DFT-HSE06 run on cubic LaO₂ (#225) (remark: doubtful: the cell is unstable against strain in DFT) finished: c11 = -164.2 GPa, c12 = 299.5 GPa, c44 = 51.71 GPa
DFT-r2SCAN run on cubic LiTaOsSn (#216) finished: c44 = 112.8 GPa, polycrystalline Poisson's ratio ν (Hill average) = 0.298, aggregate compressional wave velocity VP = 4.814 km s⁻¹, polycrystalline transverse sound velocity = 2.583 km s⁻¹, Debye temperature ΘD from the average sound velocity = 342.3 K
DFT-PBEsol run on hexagonal manganese telluride (MnTe) (#194), +2% biaxial strain in the (0001) plane, other dimensions held finished: Fermi velocity averaged over the Fermi surface = 2.999 10⁵ m/s, largest on-site spin moment = 3.855 Bohr magnetons, strain energy per atom = 4.745 meV atom⁻¹, mean biaxial stress (tension positive) = 1.902 GPa; vs experiment: unstrained MnTe (NiAs type, P63/mmc): ordered moment 5 μB (for Mn)
PET-OMat-S (machine-learned potential) run on tetragonal Ti₂CoCu (#139) finished: minimum optical phonon frequency ω_min at the Γ point (imaginary modes negative) = 102.1 cm⁻¹
DFT-r2SCAN run on orthorhombic scandium(III) selenide (Sc₂Se₃) (#70) finished: mean atomic volume = 24 Å³ per atom
DFT-HSE06 run on rhombohedral BiAlO3 (R3c), +2% biaxial strain in the (10-10) plane finished: computed energy band gap = 4.2 eV
DFT-PBEsol run on orthorhombic ScCoBC (#25) finished: N(E) within ~0.4 eV of EF = 0.584 states/eV per atom
DD-PBE0 run on HfTiO4 (Cmmm) finished: computed minimum direct band gap = 3.783 eV
DFT-PBEsol run on ScSb (P63/mmc), started as NiAs type finished: aggregate compressional wave velocity VP = 4.749 km s⁻¹, polycrystalline transverse sound velocity = 2.687 km s⁻¹, Debye temperature ΘD from the average sound velocity = 304.0 K
MACE-MPA-0 (machine-learned potential) run on monoclinic Nb₈Ni₃Ru (#12) finished: minimum optical phonon frequency ω_min at the Γ point (imaginary modes negative) = 56.02 cm⁻¹
DFT-PBEsol run on monoclinic Zr₄CoSe₈ (#12) finished: N(E) within ~0.4 eV of EF = 0.372 states/eV per atom, spin polarisation in the vicinity of the Fermi level = -21.10 %, largest on-site spin moment = 1.352 Bohr magnetons
DFT-HSE06 run on rhombohedral PbHfS₃ (#161), -2.4% biaxial strain in the (0001) plane finished: mean atomic volume = 23 Å³ per atom; vs experiment: unstrained PbHfS3 (Pnma): volume 23.40 Å³/atom (diffraction)
DFT-r2SCAN run on hexagonal MnCoGe (#194) (remark: doubtful) finished: enthalpy of formation = -0.2 eV per atom
DFT (LDA) run on Hf4ZrRh (P4/mmm), -0.5% uniaxial strain along [001] finished: N(E) within ~0.2 eV of EF = 1.043 states/eV per atom
vdW-DF-C09 run on monoclinic thiourea (CH₄N₂S) (#14), at 8 GPa (remark: doubtful) finished: orientationally averaged effective hole mass (harmonic average) = 1.540 m_0
v2-sregTM run on α-nickel molybdate (#12), +2.4% biaxial strain in the (100) plane, other dimensions held finished: largest on-site spin moment = 1.639 Bohr magnetons; vs experiment: unstrained NiMoO4 (C2/m): ordered moment 1.62 μB (for Ni, 1.5 K, neutron powder diffraction)